Computed values

compound & symmetry & case & theory & volume [Å3/atom] & measured \\
\hline
ZrGeTe3Se & Pnma & - & r2SCAN+rVV10 & 28.9 & - \\
Ga$_{2}$Er & P6/mmm & - & DFT (r2SCAN) & 20.2 & volume = 20.66 Å³/atom (diffraction) \\
vanadium dioxide fluoride & Pc & nonmagnetic calculation & DFT (r2SCAN) & 12.8 & - \\
SnTi$_{3}$C & Pm$\bar{3}$m & - & DFT (PBEsol) & 14.8 & - \\